| Compound | Symmetry | Case | Theory | Remark | Result | experiment |
|---|---|---|---|---|---|---|
| PAsO4 | Pnma | sheet, 2 layers | HSE06@PBE | - | calculated Eg (direct) 6.130 eV | - |
| B31 nickel monosilicide(001) slab | - | slab thickness = 5.5 Å | PET-OMat-S (machine-learned potential) | - | surface formation energy 1.79 J m⁻² | - |
| rhombohedral InGaSSe | R3m | atomically thin sheet, 3-layer | PBE+D3(BJ) | - | energy of cleavage 0.33 J m⁻² | - |
| cadmium telluride(110) slab | - | slab thickness = 9.1 Å | DFT-LDA | - | mean nearest-neighbor separation 2.741 Å; extent of the slab's atomic coordinates along the surface normal 7.313 Å; shortest interatomic contact 2.735 Å | - |
| tetragonal LiZrSiP | P4/nmm | - | DFT-LDA | - | bulk modulus B0 113 GPa | - |
| monoclinic Cu4Al3(100) slab | C2/m | slab thickness = 8.4 Å | r²SCAN | doubtful: it includes the strain energy of another functional's geometry | surface formation energy 1.50 J m⁻² | - |
| cubic chromium monosilicide | P213 | - | r²SCAN | - | density of electronic states g(E) within roughly 0.2 eV on either side of the Fermi level 0.960 states/eV per atom | - |
| bcc iron | Im-3m | - | GGA-PBEsol | - | density of electronic states g(E) within roughly 0.4 eV on either side of the Fermi level 0.932 states/eV per atom; spin polarisation near the Fermi level 34.89 %; largest local magnetic moment (spin contribution) 2.088 Bohr magnetons | ordered moment = 2.2 μB (for Fe, neutron scattering) |